formula & space group & case & experiment & method & remark & result \\
\hline
S1 Se1 Tl4 & R-3m & - & - & MACE-MPA-0 (machine-learned potential) & - & formation energy -0.37 eV atom⁻¹ \\
Sc2NiVO6 & R3 & - & - & HSE06 & - & maximum site-projected spin moment 1.701 μ_B \\
Li2CrF4 & C2/m & - & - & HSE06 & - & maximum site-projected spin moment 3.722 μ_B \\
As1 Fe1 Ni5 & P4/mmm & at 7.5 GPa & - & HSE06 & - & magnetic moment per atom 0.74 μB/atom \\
C7H5NO5 & P-1 & (100)-plane biaxial strain: +1.6% & C7H5NO5 (P-1): a = 5.125, b = 8.776, c = 9.267 Å (single crystal, 120 K, single-crystal diffraction, on the paper's own axes) & HSE06+D3 & - & b-axis length 8.937 Å; unit-cell parameter c 9.444 Å; theoretical density 1.692 g cm⁻³; mean distance to the closest neighbouring atom 1.151 Å; minimum first-shell distance around C 1.078 Å; largest C–ligand distance in the first coordination shell 1.464 Å \\
Cd1 K2 Si1 Te4 & Fmm2 & - & - & sX-LDA & - & theoretical electronic band gap 1.02 eV \\
Ni2 Sc1 Zn1 & P4/mmm & - & - & r2SCAN & - & formation energy -0.37 eV atom⁻¹ \\
Bi2FeScO6 & P4/mmm & on the lattice of Bi2FeAlO6 & - & LDA & - & density of states N(E) averaged over approximately E_F ± 0.2 eV 0.415 states/eV per atom; spin polarisation near the Fermi level -78.53 %; maximum site-projected spin moment 1.203 μ_B \\
Mg2 S1 Se1 Te6 Zn6 & Cm & - & - & SevenNet-l3i5 (machine-learned potential) & - & bulk elastic modulus 45 GPa \\
Ge2 Rh2 U1 & I4/mmm & - & - & PBEsol+SOC & - & density of states N(E) averaged over approximately E_F ± 0.4 eV 1.376 states/eV per atom; maximum site-projected spin moment 1.596 μ_B; maximum on-site orbital magnetic moment (absolute value) 2.665 μ_B \\
LaCr2SiGeC & P4mm & - & - & HSE06 & - & density of states N(E) averaged over approximately E_F ± 0.2 eV 0.305 states/eV per atom; spin polarisation near the Fermi level 19.54 %; Hill shear modulus 91.88 GPa; Young's modulus (Voigt–Reuss–Hill average) 221.1 GPa; C11 248.0 GPa; C12 98.45 GPa \\
La1 P1 Rh1 & I41md & - & - & r2SCAN & - & formation energy -1.41 eV atom⁻¹ \\
C4 Cr1 Mo2 W1 & Cm & - & - & HSE06 & doubtful: it includes the strain energy of another functional's geometry & formation energy 0.05 eV atom⁻¹ \\
C6H3I3 & P212121 & at 1.5 GPa & - & rVV10 & - & lowest zone-centre optic mode frequency (negative when imaginary) 25.96 1/cm \\
Hg2 Mg1 Te4 Zn1 & I-42m & - & - & optB88-vdW & - & lowest zone-centre optic mode frequency (negative when imaginary) 27.69 1/cm \\
In3PBi2 & P4/mmm & - & - & PBEsol & - & mean atomic volume 25.2 Å^3/atom \\
As1 H1 Sr1 & R3m & (0001) in-plane biaxial strain of +1.5%, no out-of-plane cell relaxation & - & r2SCAN & - & theoretical minimum direct energy gap 2.074 eV \\
Fe1 Lu2 O4 & I4/mmm & - & - & rMS-RPBEl & - & maximum site-projected spin moment 2.263 μ_B \\
Co3 Fe1 Sc4 & P4/mmm & - & - & SevenNet-l3i5 (machine-learned potential) & - & mean atomic volume 15.1 Å^3/atom \\
Ba5 In8 La2 Sr1 & I4/mmm & - & - & HSE06 & - & mean atomic volume 36.1 Å^3/atom \\
Fe6 Ga2 N1 & P4/mmm & - & - & PBEsol & - & mean atomic volume 10.7 Å^3/atom \\
In3 Ru7 & C2/m & - & - & r2SCAN & - & mean distance between the In site and its first-shell neighbors 2.874 Å \\
Cs3 O4 V1 & Imm2 & - & - & LDA+U & doubtful & hole effective mass (harmonic mean over directions) 4.118 m_0 \\
F6 Hg1 K1 Li1 Rb1 & P42/mmc & - & - & r2SCAN & - & density of states N(E) averaged over approximately E_F ± 0.4 eV 0.453 states/eV per atom; energy difference ΔE with respect to the F-43m ordered configuration -1.227 meV/atom \\